DFT results

A sheet of WSeTe (+2% uniaxial strain in its plane, at right angles to a shortest lattice vector, other dimensions held) was studied in HSE06, where its calculated band gap equals 1.84 eV. CaMgZn4As4 [P2/m] (+1.5% shear strain between [100] and [010]) was studied in PBEsol (remark: doubtful: the gap is so narrow that the bands may be crossed or inverted), where its calculated band gap equals 0.07 eV. FePt2Ni [P4/mmm] was studied in r²SCAN, where its calculated band gap equals 0.00 eV. A sheet of HfZrSe4 (+2.4% uniaxial strain in its plane, at right angles to a shortest lattice vector) was studied in HSEsol, where its calculated band gap equals 1.07 eV. Within r²SCAN, Zr2Sn2S5Se3 [Pm] (remark: doubtful: the gap is so narrow that the bands may be crossed or inverted) is found to have a calculated band gap of 0.03 eV. InAg7O4 [C2/m] (at 10 GPa) was studied in PBE, where its calculated band gap equals 0.00 eV. In experiments on CdSe (phase not stated), the band gap is 1.8 eV (bulk value). CdSe [P3221] was studied in r²SCAN+D4, where its calculated band gap equals 0.92 eV. As measured, MoSSe (Janus 1H monolayer, P3m1) has an optical gap of 1.75 eV (monolayer, 77 K, photoluminescence). 3R-MoSSe [R3m] was studied in LDA, where its calculated band gap equals 0.65 eV. Si2GeSn [Pm] (+4.5% biaxial strain in the (010) plane) was studied in r²SCAN, where its calculated band gap equals 0.00 eV. BiScO3 [R-3c] was studied in WC, where its calculated band gap equals 1.95 eV. Experiment gives MnSi (P213) a band gap of 0 eV (a metal, no gap). Within optB88-vdW, B20 MnSi is found to have a calculated band gap of 0.00 eV. Within optB88-vdW, TaWMo2S8 [P-6m2] is found to have a calculated band gap of 0.00 eV. As measured, HfTiO4 (orthorhombic, Pbcn) has an optical gap of 3.42 eV (film, as deposited, indirect allowed transition, XPS Hf:Ti 0.48:0.52, optical absorption). Within HSEsol, HfTiO4 [Cmmm] is found to have a calculated band gap of 3.70 eV. Within HSE06, InScO3 [P3m1] (+2.4% biaxial strain in the (11-20) plane) is found to have a calculated band gap of 3.44 eV. As measured, C (diamond, Fd-3m) at ambient pressure has a band gap of 5.3 eV (298 K). Within GW (G0W0 from PBE), C [Fd-3m] (at 12 GPa) is found to have a calculated band gap of 5.46 eV. Experiment gives SrSnO3 (Pnma) a band gap of 3.9 eV (powder, 295 K, UV-Vis-NIR reflectance). cubic perovskite SrSnO3 was studied in PBEsol0, where its calculated band gap equals 3.32 eV. HfTiN2 [Pmmn] (-3% biaxial strain in the (001) plane) was studied in PBE, where its calculated band gap equals 0.00 eV. HfSSe [P3m1] (+1.5% shear strain between [0001] and [1-100]) was studied in HSE06@PBE, where its calculated band gap equals 1.32 eV. Sr3Si2Sb4 [C2/c] was studied in PBE0@PBE, where its calculated band gap equals 1.65 eV. Within PBEsol, Ba3Ti2O7 [Fmm2] (-1% biaxial strain in the (001) plane) is found to have a calculated band gap of 2.13 eV. Li2PdSe2 [Immm] was studied in r²SCAN, where its calculated band gap equals 0.60 eV. A sheet of PtS2 (+4.8% biaxial strain in its plane) was studied in rSCAN, where its calculated band gap equals 1.62 eV. Within PBEsol, VNBr [Cmmm] (at 6 GPa) is found to have a calculated band gap of 0.00 eV. Within PBE, LaAuO2 [P-6m2] is found to have a calculated band gap of 0.00 eV.